First-principles data

Co5Pd2Ni5 (C2/m, no. 12), -3% biaxial strain in the (010) plane; r2SCAN; atomic volume: 11 Å³/atom
brannerite-type zinc metavanadate (C2/m, no. 12); r2SCAN; atomic volume: 11 Å³/atom; vs experiment: ZnV2O6 (C2): volume 11.07 Å³/atom (diffraction)
SnIn2GeP4 (Fmm2, no. 42), +3% biaxial strain in the (001) plane; PBEsol; atomic volume: 23 Å³/atom
Sn3Ge7Si2 (Cm, no. 8), -1% biaxial strain in the (010) plane; GFN1-xTB (tight binding); atomic volume: 25 Å³/atom